Calculated properties

According to r2SCAN, Y3AsS3 [I4132] has a net magnetic moment μ of 0.00 μB per atom. According to r2SCAN, the titanium molybdenum carbide TiMoC2 [I41/amd] has a net magnetic moment μ of 0.00 μB per atom. At the r2SCAN+rVV10 level, the cesium lutetium magnesium telluride Cs2Lu4MgTe8 [Pmma] shows a net magnetic moment μ of 0.00 μB per atom. At the LDA level, CuAsTe [Pnma] (compare: mixture) shows a DFT-LDA atomic volume of 23.43 Å^3/atom and an energy of formation ΔE_f (DFT-LDA) of 0.003 eV atom⁻¹. According to QSGW with the vertex, Ba2Cd2As2S [R-3m] has a bandgap E_g (QSGW + vertex) of 1.57 eV and a minimum direct band gap from QSGW with vertex corrections of 1.62 eV. At the r2SCAN+rVV10 level, TcB6O12 [P-1] (remark: the magnetic order is undecided) shows a maximum local moment m_max of 0.54 μ_B, a saturation magnetisation μ_0M_s of 0.06 T and an energetic preference for ferromagnetism over the lowest-lying alternative ordering of 1 meV per magnetic atom. According to r2SCAN+rVV10, the (011) surface of LiMgMnIn14As16 [Fmm2] has an E_surf of 0.84 J/m2. In the lab, MgF2 (P42/mnm) shows a formation enthalpy of -1124 kJ/mol (quoted CODATA key value). According to r2SCAN+rVV10, the magnesium fluoride MgF2 [P2/m] has a formation energy from the elements of -3.77 eV atom⁻¹. At the HSE06 level, Li2Ga2Ge2Si8Se3 [P-3m1] shows a calculated minimum direct band gap of 0.39 eV. According to r2SCAN, the cesium cobalt arsenide CsCo20As6 [P-3m1] has an average surface energy of the equilibrium crystal shape of 0.92 J/m2, a proportion of the equilibrium particle surface occupied by the dominant facet type of 71 %, a flatness of the minimum-surface-energy crystal shape of 1, a Wulff shape elongation of 1.76, a sphericity of the equilibrium crystal shape of 0.87 and a 5 nm particle formation energy of 0.080 eV atom⁻¹. According to r2SCAN, SrLa2IrO6 [P21/c] has a formation energy from the elements of -2.70 eV atom⁻¹. At the r2SCAN+rVV10 level, the calcium magnesium ruthenium silicide Ca3MgRu2Si2 [P4/nmm] shows an average surface energy of the equilibrium crystal shape of 0.97 J/m2, a proportion of the equilibrium particle surface occupied by the dominant facet type of 47 %, a flatness of the minimum-surface-energy crystal shape of 2.14, a Wulff shape elongation of 1, a sphericity of the equilibrium crystal shape of 0.85 and a 5 nm particle formation energy of -0.320 eV atom⁻¹. According to DD-r2SCANH with spin-orbit coupling, WMoAs4Te4 [Pmma] has a difference between the lowest direct and fundamental band gaps (E_dir − E_g) in DD-r2SCANH of 0.33 eV. According to r2SCAN, CoNiSn3 [Pnnm] has a formation energy from the elements of -0.02 eV atom⁻¹. Experimentally, Mn2O3 (Ia-3) has a volume of 10.43 Å³/atom (diffraction). At the r2SCAN+U level, the manganese oxide Mn2O3 [P-31c] shows a mean atomic volume of 10.3 Å^3/atom. At the r2SCAN level, the (11-23) surface of Mg5Rh4Hg2 [R-3m] shows an E_surf of 1.32 J/m2. According to r2SCAN, the (1 0 0) face of calcium lanthanum germanide Ca7La4Ge6 [C2/m] has an E_surf of 0.62 J/m2. According to r2SCAN, NaCrTiO4 [Pmc21] has a maximum local moment m_max of 2.38 μ_B, a saturation magnetisation μ_0M_s of 0.00 T and an energetic preference for ferromagnetism over the lowest-lying alternative ordering of -10.6 meV per magnetic atom. According to r2SCAN, the (0 2 1) face of W-Pt compound WPt3 [Pmmn] has an E_surf of 2.16 J/m2. According to r2SCAN, TbThPd [P42/mcm] has a density ρ of 10.69 g/cc, a decomposition energy (negative if stable) of 97 meV/atom and a density of states at the Fermi level of 1.00 per eV per atom. According to r2SCAN, a neutral aluminum-site vacancy in molybdenum aluminum boride Mo3Al2B12 [Cmmm] (μ_Al at the Al-rich limit) has a defect formation enthalpy ΔH_f of 1.50 eV. According to r2SCAN+rVV10, the (2 1 1) face of radium titanium oxide RaTiO3 [Pm-3m] (remark: may be polar) has an E_surf of 2.12 J/m2. At the HSE06 level, the Rh-Pd-Au-In compound RhPdAuIn2 [Pmc21] shows a calculated energy gap of 0.00 eV. At the r2SCAN level, Pd5AgAu3In [P4/nmm] shows a formation energy from the elements of -0.26 eV atom⁻¹.